## W4Tc (R-3m)
r2SCAN meta-GGA results
average volume per atom: 15.6 Å³/atom

## YBi2SbTe6 (R3m)
r2SCAN+rVV10 results
average volume per atom: 34.2 Å³/atom

## AgCuRhTiO4 (P2/m)
r2SCAN+U results
average volume per atom: 13.1 Å³/atom

## Pt3P4 (Cc)
r2SCAN+rVV10 results
average volume per atom: 15.7 Å³/atom

## RbAu (P63/mmc)
r2SCAN meta-GGA results
average volume per atom: 35.4 Å³/atom
measured: RbAu (Pm-3m): volume = 34.64 Å³/atom (diffraction)

## ZnNiRuO4 (Imma)
r2SCAN+U results
average volume per atom: 10.8 Å³/atom

## NaSiON (Pna2_1)
r2SCAN meta-GGA results
average volume per atom: 11.7 Å³/atom

## SrMn3O4 (I-42m)
r2SCAN+U results
average volume per atom: 13.9 Å³/atom

## ZrTi3CrMn3Fe4 (Pm)
r2SCAN meta-GGA results
average volume per atom: 14.1 Å³/atom

## Zr6AlGe (P-4)
r2SCAN meta-GGA results
average volume per atom: 21.6 Å³/atom

## Sn3MoO6 (P2_1)
r2SCAN+rVV10 results
average volume per atom: 15.8 Å³/atom

## Nb5Co4Ge (C2/m)
r2SCAN meta-GGA results
average volume per atom: 14.5 Å³/atom

## WSi2O7 (P21)
r2SCAN+rVV10 results
average volume per atom: 13.0 Å³/atom

## Lu2TeO6 (C2/c), no spin
r2SCAN meta-GGA results
average volume per atom: 12.4 Å³/atom

## BaCoN (Cmcm)
r2SCAN meta-GGA results
average volume per atom: 20.3 Å³/atom

## V11As12 (R-3)
r2SCAN meta-GGA results
average volume per atom: 16.7 Å³/atom

## TaNS (Pmmn)
r2SCAN meta-GGA results
average volume per atom: 18.0 Å³/atom

## SiTe3 (Pna2_1)
r2SCAN meta-GGA results
average volume per atom: 37.5 Å³/atom

## ZrNb2C2 (Immm)
r2SCAN meta-GGA results
average volume per atom: 14.2 Å³/atom

## Ca5Zr3Ge6SiTeO28 (Pm)
r2SCAN meta-GGA results
average volume per atom: 10.8 Å³/atom

## AlCrO3(PO4) (P2_1/c), no spin
r2SCAN+rVV10 results
average volume per atom: 13.2 Å³/atom

## Co3Be (P4/mmm)
r2SCAN meta-GGA results
average volume per atom: 9.9 Å³/atom

## Sn8SeS7 (R3)
r2SCAN+rVV10 results
average volume per atom: 26.3 Å³/atom

## AlSi3 (P-1)
r2SCAN meta-GGA results
average volume per atom: 19.8 Å³/atom